Compound	Symmetry	Functional	Result	experiment
K₂AgSbCl₆	Fm-3m	HSE06	calculated min. direct gap 3.24 eV	-
BaSrSbCl	Pnma	HSE06	calculated min. direct gap 1.78 eV	-
Ba2MnUO6	Fm-3m	r2SCAN	calculated min. direct gap 0.36 eV	-
double perovskite Ba₂LuNbO₆	-	HSE06	calculated min. direct gap 4.59 eV; D_calc 7.22 g/cm³	-
Be₂BCN	P6₃/mmc	HSE06	calculated min. direct gap 4.12 eV; D_calc 2.69 g/cm³	-
Hg₃ZnBr₄	P-1	HSE06	calculated min. direct gap 2.53 eV	-
Y₃CHSe₂	P6₃/mmc	r2SCAN	calculated min. direct gap 1.19 eV	-
ZnIn2S4	I-4	HSE06	calculated min. direct gap 2.66 eV	ZnIn2S4 (hexagonal, P63mc): band gap = 2.4 eV (powder, UV-vis diffuse reflectance)
Gd₂Pt₅S₈	P-4m2	r2SCAN	calculated min. direct gap 0.74 eV	-
HgAl₂O₄	Fd-3m	PBE	calculated min. direct gap 1.33 eV	-
Ba₂SnTe₃	P-3m1	HSE06	calculated min. direct gap 1.95 eV	-
high-pressure hexagonal lithium carbonate	-	PBE0	calculated min. direct gap 7.19 eV; D_calc 2.53 g/cm³; signed distance to the hull of all other phases (positive above) 70 meV/atom	Li2CO3 (C2/c): optical gap = 7.5 eV (roughly, between 7.1 and 7.6 eV by the onset's assumed shape, at 295 K, by reflection electron energy loss spectroscopy), density = 2.11 g/cm³ (273 K)